DFT results

As measured, Al0.5In0.5P (alloy, F-43m) has a smallest direct gap of 2.69 eV (film, 5 K). CuPt-ordered InAlP2 (R3m) (at 1.5 GPa) was studied in BEEF-vdW, where its theoretical energy gap equals 1.5 eV.
Within PET-OMat-S (machine-learned potential), MgHgSe$_{2}$ (P-4m2, #115) (+2.4% isotropic strain within the (001) plane) is found to have a min. optical phonon freq. at Γ (imag. as negative) of 42.66 1/cm, an average lattice thermal conductivity at 300 K of 1.772 W m-1 K-1, a lattice thermal conductivity perpendicular to the c axis at 300 K of 2.077 W m-1 K-1, a c-axis lattice thermal conductivity at 300 K of 1.163 W m-1 K-1 and an isotropic average of the lattice thermal conductivity tensor at 300 K in the absence of isotopic disorder of 1.793 W m-1 K-1.